| Compound | Space group | Case | Functional | Remark | Result | experiment |
|---|---|---|---|---|---|---|
| MnP-type CrP(001) slab | - | 5.9 Å thick film | GGA-PBEsol | doubtful | WF 4.87 eV | - |
| Cd2BiSbGa2S8 | C2 | - | GGA-PBE | - | harmonic average of the effective mass of holes over crystal directions 0.969 m0 | - |
| InGa3Al2As6 | Pm | - | PET-OMat-S (machine-learned potential) | - | volume per atom 24.6 Å³/atom | - |
| cubic Sn$_3$PbSe$_4$ | Pm$\bar{3}$m | - | GGA-PBEsol | - | density ρ 6.849 g cm⁻³; mean nearest-neighbour distance 2.987 Å; a 5.974 Å; mean bond length at the Pb site for 6-fold coordination 2.987 Å; mean bond length at the Sn site for 6-fold coordination 2.987 Å | - |
| ceria (CeO$_2$) | Fm$\bar{3}$m | (111) face, 12.5 Å thick film | GGA-PBE | - | ionization potential (IP) 6.26 eV | CeO2 (Fm-3m): ionisation energy = 7.7 eV (film, (111) face, photoelectron spectroscopy) |
| AlGaP2 | P-4m2 | neutral Ga vacancy, 32-atom cell | GGA-PBE | - | average outward movement of the atoms coordinating the defect site -0.052 Å; largest displacement magnitude among host-lattice atoms 0.053 Å | - |
| tetragonal HfZrCu$_2$Si$_4$ | P4mm | - | GGA-PBE | - | a 3.696 Å; unit-cell edge length c 9.046 Å; density ρ 6.841 g cm⁻³; mean nearest-neighbour distance 2.549 Å; mean bond length at the Hf site for 12-fold coordination 2.854 Å | - |
| orthorhombic Ta$_2$O$_5$ | Pbam | neutral O vacancy defect (site 3 of 3), 28-atom supercell, O-rich conditions | GGA-PBEsol | doubtful: it includes the strain energy of another functional's geometry | ΔE$_f$ 6.35 eV | - |
| monoclinic ordered AlP$_{0.2}$As$_{0.8}$ | Cm | neutral As vacancy defect (site 1 of 4), calculated in a cell of 30 atoms | MS2 | doubtful | net magnetic moment of the simulation cell (spin only) 0.333 μ_B; maximum local spin moment 0.034 μ_B | - |
| trigonal Hg$_2$Mg$_4$Se$_3$Te$_3$ | P3m1 | neutral antisite Te on the Se sublattice (site 1 of 3), calculated in a cell of 48 atoms | GGA-PBEsol | - | average outward movement of the atoms coordinating the defect site 0.127 Å; largest displacement magnitude among host-lattice atoms 0.283 Å | - |
| WMoS4 | Cm | sheet, 1 layer | LDA | doubtful | electron effective mass 0.44 m0 | - |
| tetragonal PbF$_4$ | I4/mmm | freestanding sheet, 1 monolayer | LDA | - | calculated energy band gap 2.82 eV | - |
| orthorhombic W$_3$GeSi$_5$ | Fmm2 | vanadium substitutional on W (next to 1 Ge and 9 Si), 1 of 9 replaced | GGA-PBE | doubtful | DOS within ~0.4 eV of E$_F$ 0.189 states/eV per atom | - |
| rock-salt InP | Fm-3m | - | GGA-PBEsol | doubtful: it includes the strain energy of another functional's geometry | formation energy from the elements -0.03 eV atom⁻¹ | InP (F-43m): formation enthalpy = -75 kJ/mol (298 K, thermochemical tables) |
| Rh2Cu3Al5 | Cm | (010) surface, 6.1 Å film | r²SCAN | - | WF 4.60 eV | - |
| NaCrSe2 | R-3m | neutral Na vacancy, 28-atom cell | GGA-PBEsol | - | average outward movement of the atoms coordinating the defect site -0.002 Å; largest displacement magnitude among host-lattice atoms 0.078 Å | - |
| trigonal K$_2$PdC$_2$ | P$\bar{3}$m1 | - | HSE06@PBE | - | calculated largest energy gap near the Fermi level 2.436 eV; calculated gap between the highest occupied and lowest unoccupied levels 2.436 eV | optical gap = 2.55 eV (at the absorption edge's inflection point, at an unstated temperature, by diffuse reflectance, on a powder) |
| SiC | P3m1 | B substituting for C (site 1 of 5), 1 in 20 | GGA-PBE | - | a 3.106 Å; unit-cell edge length c 12.77 Å; ⟨d⟩ from the doped site to its 4 NNs 1.959 Å; ΔV$_{atom}$/V$_{atom}$ 1.086 % | - |
| orthorhombic Pb$_2$ZrTiO$_6$(010) slab | Amm2 | 4.0 Å thick film | MACE-MPA-0+D3(BJ) (machine-learned potential) | - | γ$_{surf}$ 1.20 J/m^2 | - |
| orthorhombic ordered Sn$_{0.25}$Si$_{0.75}$ | Pmn2$_1$ | neutral Sn vacancy defect, 32-atom supercell, Sn-rich conditions | GGA-PBEsol | - | ΔE$_f$ 2.99 eV | - |
| Ruddlesden-Popper Ba2SnO4 | I4/mmm | (001) surface, 13.2 Å film | PW91 | doubtful: it includes the strain energy of another functional's geometry | γ$_{surf}$ 0.40 J/m^2 | - |
| monoclinic CaSnSiO$_5$ | C2/c | Al substitutional on Sn, 1 of 4 replaced | GGA-PBE | - | calculated largest energy gap near the Fermi level 3.221 eV; calculated gap between the highest occupied and lowest unoccupied levels 0.000 eV | - |
| wurtzite MgO(11$\bar{2}$0) slab | - | 9.9 Å thick film | r²SCAN | - | mean nearest-neighbour distance 1.934 Å; film thickness (nucleus to nucleus) 8.163 Å; minimum distance between any two atoms 1.896 Å | - |
| CdGa$_2$O$_4$ spinel | - | neutral H interstitial defect, 28-site supercell, all Δμ = 0 relative to the elemental phases | r²SCAN | - | ΔE$_f$ 1.86 eV | - |